formula & space group & expt. & theory & result \\
\hline
YGaCO & No. 166 & - & DFT-r2SCAN & Debye temperature (elastic) 583.4 K \\
cubic K2TeBr6 & Fm-3m & K2TeBr6 (P21/c): optical gap = 2.17 eV (optical) & DD-PBE0 & calculated electronic band gap 3.42 eV \\